Calculated properties

According to r2SCAN, Ge substituting for Ga (site 1 of 2) in trigonal InGa2P3 (P3m1) (site fraction 1/8) (remark: doubtful: the moment doesn't fit the electron count, so bands are partly filled on this k-mesh) has a calculated widest DOS gap near the Fermi level EF of 0.399 eV and a calculated energy gap between occupied and unoccupied states of 0.000 eV.
According to PBEsol, a neutral vacancy on the Te sublattice (site 2 of 6) in a sheet of BiScSb2Te6 (periodic cell with 20 atoms) has a calculated widest DOS gap near the Fermi level EF of 0.251 eV and a calculated energy gap between occupied and unoccupied states of 0.251 eV.
According to WC, tetragonal ordered Sn0.5Si0.5O2 (P-421m) has a calculated widest DOS gap near the Fermi level EF of 1.726 eV and a calculated energy gap between occupied and unoccupied states of 1.726 eV.
According to LDA, Ge5Si3 (P3m1) has a calculated widest DOS gap near the Fermi level EF of 0.223 eV and a calculated energy gap between occupied and unoccupied states of 0.223 eV.
At the PBE level, diamond cubic Si (Fd-3m) shows a calculated widest DOS gap near the Fermi level EF of 0.612 eV and a calculated energy gap between occupied and unoccupied states of 0.612 eV. Experiment gives Si (Fd-3m) a band gap of 1.12 eV (diamond cubic, 300 K, absorptance spectroscopy with Tauc analysis).
At the HSE03 level, Cr substituting for W (site 3 of 4) in W4SeTe7 (Pm) (25% Cr) (remark: doubtful) shows a calculated widest DOS gap near the Fermi level EF of 0.495 eV and a calculated energy gap between occupied and unoccupied states of 0.495 eV.
At the r2SCAN+D3(BJ) level, Sb substituting for Zn in tetragonal Zn2SiO4 (I-42d) (site fraction 1/8) shows a calculated widest DOS gap near the Fermi level EF of 1.900 eV and a calculated energy gap between occupied and unoccupied states of 0.146 eV. As measured, undoped Zn2SiO4 (willemite, R-3) has a band gap of 5.4 eV.
At the r2SCAN+D3(BJ) level, In substituting for Cd in chalcopyrite CdGeP2 (I-42d) (25% In substitution) shows a calculated widest DOS gap near the Fermi level EF of 0.818 eV and a calculated energy gap between occupied and unoccupied states of 0.000 eV. When undoped CdGeP2 (I-42d) is measured, the band gap is 1.7 eV (single crystal, absorption edge and electroreflectance).
At the vdW-DF-cx level, a neutral Te-on-Se antisite defect (site 3 of 6) in trigonal ordered W0.25Mo0.75Se1.5Te0.5 (P3m1) (periodic cell with 36 atoms) shows a calculated widest DOS gap near the Fermi level EF of 0.579 eV and a calculated energy gap between occupied and unoccupied states of 0.579 eV.
According to PBEsol, a neutral O self-interstitial in cubic Eu3Sb5O12 (I-43m) (periodic cell with 40 atoms) has a calculated widest DOS gap near the Fermi level EF of 2.039 eV and a calculated energy gap between occupied and unoccupied states of 0.000 eV.
At the HSE06@PBE level, tetragonal ordered Hf0.5Zr0.5SiO4 (I-4) shows a calculated widest DOS gap near the Fermi level EF of 6.521 eV and a calculated energy gap between occupied and unoccupied states of 6.521 eV.
According to PBE+D3(BJ), a neutral Te vacancy (next to 3 Bi and 3 Sb) in BiSbTe3 (P-1) (30-atom cell) has a calculated widest DOS gap near the Fermi level EF of 0.214 eV and a calculated energy gap between occupied and unoccupied states of 0.214 eV.
According to r2SCAN, Si substituting for N in rhombohedral ordered Sc0.5Ga0.5N (R-3m) (site fraction 1/14) (remark: doubtful: the moment doesn't fit the electron count, so bands are partly filled on this k-mesh) has a calculated widest DOS gap near the Fermi level EF of 0.265 eV and a calculated energy gap between occupied and unoccupied states of 0.000 eV.
At the PBE0 level, a neutral Si-on-Ge antisite defect (site 8 of 11) in trigonal Ge11Si (P3m1) (periodic cell with 48 atoms) shows a calculated widest DOS gap near the Fermi level EF of 0.916 eV and a calculated energy gap between occupied and unoccupied states of 0.916 eV.
At the HSE06@PBE level, Hf substituting for Pb (site 2 of 2) in LiBiPb2O6 (R3) (1 in 6) shows a calculated widest DOS gap near the Fermi level EF of 1.696 eV and a calculated energy gap between occupied and unoccupied states of 1.696 eV.
At the HSE06 level, monoclinic ordered MgGe0.5Si0.5N2 (Pc) shows a calculated widest DOS gap near the Fermi level EF of 4.816 eV and a calculated energy gap between occupied and unoccupied states of 4.816 eV.